Task: estimate the HSE06 result for Sn3Co3FeThSb9 (R3).
Answer: calculated Eg 0.5 eV

Q: What does the Wannier-Mott model (on r²SCAN's masses and permittivity) give for Au7Rb4Cs4Br (P-43m) (remark: by the Wannier-Mott model)?
A: The calculated binding energy of the exciton associated with the optical gap is 0.09 eV.

Q: What does r2SCAN give for NbTa2Ti4Al3O20 (Cm)?
A: The modulus of rigidity is 118 GPa and the Young's modulus of elasticity is 298 GPa.

Q: What does G₀W₀@r²SCAN, with spin-orbit coupling where it matters, at 300 K give for SnTi2ZrRa4O12 (R3m)?
A: The m*_DOS (holes, G0W0) is 1.33 m₀.

Task: estimate the r2SCAN result for a Zr4Na3Se7(10-11) slab (R3) (remark: perhaps lowered by a distortion).
Answer: surface energy σ 0.4 J/m^2

Task: estimate the Boltzmann equation in r²SCAN result for WBe3N4 (P-43m) (temperature: 300).
Answer: average lattice thermal conductivity at room temperature (r2SCAN) 54.5 W m⁻¹ K⁻¹, lattice contribution to the thermal conductivity along the least conducting axis at room temperature, calculated by solving the BTE with the r²SCAN functional 54.47 W m⁻¹ K⁻¹, κL anisotropy (max/min) at room temperature from the r²SCAN phonon BTE 1.00, mean fractional phonon linewidth at room temperature from r²SCAN Boltzmann transport calculations 0.44 % and r2SCAN BTE coherent share of κ_lat at room temperature 0.64 %

Task: estimate the r2SCAN result for monoclinic barium iridate (C2/m) (remark: the magnetic order is undecided).
Answer: magnetic moment 0.0 Bohr magnetons per atom
In experiments on it, the net moment is 0.006 μB/atom (a weak ferromagnet's, saturated only at 20 T, at 5 K).

Task: estimate the r2SCAN result for Sc2SbTe (R-3m).
Answer: volume per atom 26 A^3/atom

Task: estimate the r²SCAN, Reuss's bound at 300 K result for ZnCu4 (I4/m).
Answer: r2SCAN Reuss-averaged bulk modulus at room temperature 140.8 GPa

Task: estimate the r2SCAN result for AlBa2LiS4 (P2_1/m).
Answer: density 3.63 g/cc, decomposition energy (negative if stable) -17 meV/atom and E_coh 4.62 eV per atom

Q: What does r²SCAN, for the best-conducting or the mean polarisation give for Li2PtIn (F-43m) (remark: above a zero of ε1 at 4.18 eV that is too damped to count)?
A: The lowest plasmon energy for the most conductive or the average polarisation is 7.04 eV.

Task: estimate the Boltzmann equation in PET-MAD, on a structure that the potential relaxed and DFT didn't result for VTaO5 (Pmn2_1) (temperature: 300).
Answer: off-diagonal share of the lattice thermal conductivity at room temperature in an MLIP-based BTE calculation 11.13 %, four-phonon scattering fraction for heat-carrying phonons at room temperature (BTE, MLIP) 9.5 %, MFP below which phonons contribute 50% of κ_lat at room temperature (ML potential, BTE) 7.8 nm, κL along a at room temperature (MLIP, BTE) 5.73 W m⁻¹ K⁻¹, BTE-calculated LTC along the b axis at room temperature using a machine-learning force field (MLFF) 5.18 W m⁻¹ K⁻¹ and MLIP-based BTE lattice thermal conductivity along c at room temperature 2.15 W m⁻¹ K⁻¹

Q: What does r2SCAN give for In6SnO7(OH)7 (P1)?
A: The volume per atom is 10 A^3/atom.

Task: estimate the PBEsol result for the (102) surface of Ba6SrBi3F8 (P4/mmm).
Answer: workfunction 2.3 eV

Task: estimate the r2SCAN result for CaHf3C2N2 (R-3m).
Answer: modulus of rigidity 165 GPa and Young's modulus of elasticity 392 GPa

Task: estimate the Boltzmann equation in r²SCAN+U result for NiLi2O3 (C2/m) (temperature: 300).
Answer: r2SCAN+U direction-averaged lattice thermal conductivity κL at room temperature 11.9 W m⁻¹ K⁻¹, lattice thermal conductivity along the least conductive direction at room temperature (BTE, r2SCAN+U) 7.31 W m⁻¹ K⁻¹, lattice thermal conductivity anisotropy κ_max/κ_min at room temperature (r2SCAN+U, BTE) 2.02, average phonon linewidth-to-frequency ratio at room temperature from the Boltzmann transport equation with r2SCAN+U 2.17 % and coherence fraction κC/κL at room temperature (r2SCAN+U, BTE) 4.89 %

Task: estimate the HSE06 result for SrNb2N4 (Pnma).
Answer: calculated Eg 2.3 eV

Q: What does Boltzmann equation in PET-MAD, on a structure that the potential relaxed and DFT didn't give for Ge2ON2 (P6_3/m) (temperature: 300)?
A: The off-diagonal share of the lattice thermal conductivity at room temperature in an MLIP-based BTE calculation is 3.13 %, the four-phonon scattering fraction for heat-carrying phonons at room temperature (BTE, MLIP) is 6.2 %, the MFP below which phonons contribute 50% of κ_lat at room temperature (ML potential, BTE) is 80.7 nm, the κL along a at room temperature (MLIP, BTE) is 7.29 W m⁻¹ K⁻¹, the BTE-calculated LTC along the b axis at room temperature using a machine-learning force field (MLFF) is 7.29 W m⁻¹ K⁻¹ and the MLIP-based BTE lattice thermal conductivity along c at room temperature is 48.07 W m⁻¹ K⁻¹.

Task: estimate the r²SCAN with the gap of HSE06, with independent particles result for AgYP2S6 (P-31c).
Answer: largest principal static electronic refractive index n(0) 2.52 and single-oscillator energy E0 6.3 eV

Q: What does r²SCAN, harmonic give for LiLu2AgMg8S12 (C2) (element: Ag)?
A: The lowest Γ-point optical phonon frequency (r2SCAN, negative if imaginary) is 59 cm-1, the highest zone-centre mode frequency from r²SCAN, neglecting LO–TO splitting is 392 cm-1, the min. cell-doubling phonon freq. (r2SCAN, imaginary as negative) is 43 cm-1, the softest unstable phonon frequency calculated with the r2SCAN functional (negative, or 0 if there is none) is 0 cm-1, the maximum phonon frequency (r2SCAN) is 393 cm-1 and the average phonon frequency (r2SCAN) is 207 cm-1.

Q: What does r²SCAN+rVV10 give for SnCs5P3 (P2_1/c)?
A: The bulk modulus B is 20 GPa.

Task: estimate the r2SCAN result for Ti5Sr2O12 (Amm2) (remark: without LO-TO splitting).
Answer: ω_max(Γ) 756 cm-1

Q: What does r²SCAN+rVV10 give for a (011)-oriented surface of LiBO2 (lithium metaborate) (Pnma)?
A: The ionisation energy is 6.5 eV.

Task: estimate the HSE06+D3 result for ordered Si3Sb1.5As0.5 (R3m).
Answer: formation energy per atom 0.1 eV per atom

Q: What does r²SCAN+rVV10 give for In3SeS3 (R3m)?
A: The magnetic moment is 0.0 Bohr magnetons per atom.

Q: What does HSE06 give for InAg2BTe4 (I-4)?
A: The calculated Eg is 1.5 eV.

Task: estimate the r²SCAN+rVV10 result for Zn3MgN2I2 (Pbca).
Answer: modulus of rigidity 19 GPa and Young's modulus of elasticity 50 GPa

Q: What does HSE06 give for K2(NO3)(N3) (P-421m)?
A: The calculated minimum direct band gap is 3.57 eV.

Task: estimate the HSEsol result for MgAl4Te7 (Imm2).
Answer: magnetic moment 0.0 Bohr magnetons per atom

Q: What does r²SCAN+rVV10 give for a NiTl2As4Se8(011) slab (P-1) (NM calculation)?
A: The surface energy σ is 0.2 J/m^2.

Task: estimate the HSE06 result for Ta2O3Cl3 (P4/mmm).
Answer: formation energy per atom -2.2 eV per atom

Task: estimate the r2SCAN result for Pb2PtNi (P-3m1).
Answer: formation energy per atom -0.1 eV per atom